compound  space group  case  theory  remark  result  experiment
SnAs2S2Te2  I-4m2  on the lattice of SnIn2S2Te2  PW91  -  electronic DOS in a window of about ±0.2 eV centered on the Fermi energy 0.681 states/eV per atom  -
CrS2  Fd-3m  started as R-3m  hybrid DFT (HSE06)  -  theoretical bandgap energy 0.00 eV  -
Tl3BiF6  Fm-3m  at 2 GPa  PBE0  -  theoretical bandgap energy 3.08 eV  -
PI$_{3}$ (phosphorus(III) iodide)  R$\bar{3}$, No. 148  -0.5% uniaxial strain parallel to [1$\bar{1}$00]  DFT (LDA)  doubtful: this method may have relaxed the cell to another structure than the given one  total energy per atom referenced to zero strain 0.115 meV/atom; σ$_{uniaxial}$ (tensile > 0) -0.227 GPa  -
GeSi$_{2}$  P3m1, No. 156  -  GFN1-xTB (tight binding)  -  volume per atom 22.7 Å3/atom  -
TiSiCSn  Pmn2$_{1}$, No. 31  -  MACE-MPA-0 (machine-learned potential)  doubtful: it relaxed to a cell whose proportions differ from the given one's by over 8%; without LO-TO splitting  highest Γ-point phonon frequency 623 cm-1  -
HfTi3Si4  Pm  -  DFT (PBE)  -  electronic DOS in a window of about ±0.2 eV centered on the Fermi energy 0.287 states/eV per atom  -
ordered AlAs$_{0.5}$Sb$_{0.5}$  R3m, No. 160  -  DFT (LDA)  without LO-TO splitting  highest Γ-point phonon frequency 362 cm-1  -
NbTaSc$_{2}$O$_{8}$  P2, No. 3  +4.5% shear deformation between [010] and [100]  hybrid DFT (HSE06)  -  theoretical bandgap energy 5.28 eV  -
C40 VSi2  P6422  -1.6% uniaxial strain along [11-20]  DFT (PBE)  -  electronic DOS in a window of about ±0.2 eV centered on the Fermi energy 0.592 states/eV per atom; total energy per atom referenced to zero strain 3.909 meV/atom; σ$_{uniaxial}$ (tensile > 0) -6.019 GPa  -
GaBO$_{2}$S  Ima2, No. 46  -  DFT (PBEsol)  -  hole effective mass (harmonic mean over directions) 3.142 m_e  -
CdCl$_{2}$ (cadmium(II) chloride)  R$\bar{3}$m, No. 166  -  GW (G0W0@PBE)  -  theoretical bandgap energy 5.39 eV  band gap 6.4 eV (single crystal, near-normal-incidence reflectance)
TiZnO$_{2}$Cl$_{2}$  Pmm2, No. 25  in the CdTiO$_{2}$Cl$_{2}$ lattice  PBEsol0  -  theoretical bandgap energy 4.20 eV  -
Zn$_{2}$MgO$_{3}$  Imm2, No. 44  +0.8% (001) biaxial strain  PBE+U  -  theoretical bandgap energy 2.01 eV  Zn2MgO3 (alloy, P63mc): band gap 3.99 eV (film, optical transmission)
ScGe$_{2}$InTe$_{5}$  P3m1, No. 156  at 1 GPa  optB88-vdW  -  electronic DOS in a window of about ±0.2 eV centered on the Fermi energy 0.412 states/eV per atom  -
ordered Ta$_{0.25}$Nb$_{0.75}$Bi  Pmm2, No. 25  at 3 GPa  DFT (PBE)  -  volume per atom 22.6 Å3/atom  -
TiSiO4  Cmmm  -  PET-MAD-S 1.6 (machine-learned potential)  without LO-TO splitting  highest Γ-point phonon frequency 867 cm-1  -
B3InP4  P-4m2  -  MACE-MPA-0 (machine-learned potential)  -  bulk modulus 108 GPa  -
TiMg$_{4}$Sr  P$\bar{6}$m2, No. 187  -  SevenNet-l3i5 (machine-learned potential)  -  volume per atom 26.7 Å3/atom  -
ThCr2Si2-type Pd$_{2}$BaAs$_{2}$  -  in the CaPd$_{2}$As$_{2}$ lattice  DFT (PBE)  -  nearest-neighbor distance averaged over all atoms 2.693 angstrom; ⟨d⟩ from the Ba site to its 16 NNs 3.349 angstrom  -
Sn$_{6}$Cu$_{5}$Au  P$\bar{3}$m1, No. 164  -0.75% uniaxial strain parallel to [0001]  optB86b-vdW  -  electronic DOS in a window of about ±0.4 eV centered on the Fermi energy 0.329 states/eV per atom  -
CdI2-type cobalt dibromide  -  -  DFT (LDA)  -  magnetic moment 0.99 μB/atom  -
NiPtIr$_{2}$Si$_{4}$  Pm, No. 6  (100) plane strained biaxially by -3%, remaining dimensions unchanged  DFT (r2SCAN)  -  theoretical bandgap energy 0.00 eV  -
Sc$_{2}$Ge$_{2}$Te$_{5}$  P$\bar{3}$m1, No. 164  +1% uniaxial strain parallel to [1$\bar{1}$00]  rev-vdW-DF2  -  volume per atom 28.7 Å3/atom  -